Calculated properties

Crystal, Space group, System, Functional, Remark, Result, observed
Ca4Ta2O9, "P-3c1, no. 165", -, r²SCAN, -, theoretical band gap Eg 5.09 eV, -
Zr4Ni3Ir, Pmm2, "neutral Ni vacancy, Ni-rich", DFT-LDA, -, defect formation energy 1.84 eV, -
ScTi4N5(101) surface, "C2/m, no. 12", -, r²SCAN, -, workfunction 2.58 eV, -
CdIn2GeN4, "I-42m, no. 121", -, r2SCAN+rVV10, -, density 6.88 g/cm3; energy relative to competing phases 12 meV atom⁻¹; cohesive energy Ec 3.88 eV/atom, -
LaSb3Se6, "P2_1/m, no. 11", -, HSE, -, net magnetization 0.00 Bohr magnetons per atom, -
CdC4N2H14Br4, "P2_1/c, no. 14", -, HSE, -, theoretical band gap Eg 3.95 eV, -
GdMnTeO6, "C2/c, no. 15", -, r²SCAN, -, E_f -2.19 eV/atom, -
AlS, P63/mmc, -, r²SCAN, -, density 2.16 g/cm3; energy relative to competing phases 18 meV atom⁻¹; cohesive energy Ec 4.29 eV/atom, -
In4As3P, "Pmm2, no. 25", Ni replacing In (Ni_In), "the study of a defect (r2SCAN+rVV10, against HSE06's band edges)", -, "E_form (mid-gap Fermi level, growth conditions favoring the defect) 1.97 eV; formation energy of the defect on its preferred site (Fermi level at midgap, most favourable chemical potentials) 1.97 eV", -
lithium niobite (LiNbO2), -, -, "r2SCAN, averaged at 300 K, over all directions", -, mean hole effective mass mh* 0.72 m_e, -
NaClO4·2H2O, P-1, -, HSE, -, theoretical band gap Eg 7.58 eV, -
double perovskite La2MgTiO6, -, -, HSE, -, cell volume per atom 12.2 Å3/atom, volume = 12.10 Å³/atom (diffraction)
Re3Ni, "Pm-3m, no. 221", -, r²SCAN, -, E_f 0.01 eV/atom, -
Zr3N2, Immm, -, r²SCAN, -, E_f -1.60 eV/atom, -
SrICl, "Pnma, no. 62", -, G0W0 with spin-orbit coupling, -, theoretical band gap Eg 5.91 eV, -
MgCdZn2Te4, I-4, -, r2SCAN+rVV10, -, E_f -0.64 eV/atom, -
Hf2Zn3Al3, "P4mm, no. 99", -, r²SCAN, -, cell volume per atom 16.3 Å3/atom, -
ScRhSb, Pnma, (210) surface, r²SCAN, perhaps lowered by a distortion, specific surface energy 1.07 J m⁻², -
Ca7CdHf12O32, Cm, -, r²SCAN, -, B0 127 GPa, -
C54 TiGe2, "Fddd, no. 70", -, DFT-LDA, -, net magnetization 0.00 Bohr magnetons per atom, -
Zn8Ge8Sb15As, "C2, no. 5", -, HSE, -, net magnetization 0.00 Bohr magnetons per atom, -
ZrWO4, "P2/c, no. 13", -, r2SCAN+rVV10, -, E_f -2.75 eV/atom, -
BeZnSi2P4(110) surface, "I-4, no. 82", -, "DD-RSH-CAM, as a correction to r2SCAN", -, DD-RSH-CAM electron affinity 3.98 eV; ionisation energy of the most stable surface (DD-RSH-CAM) 5.98 eV, -
TiTa2Fe8Al, "P3m1, no. 156", -, r²SCAN, -, G-modulus 94 GPa; Young's modulus (Y) 236 GPa, -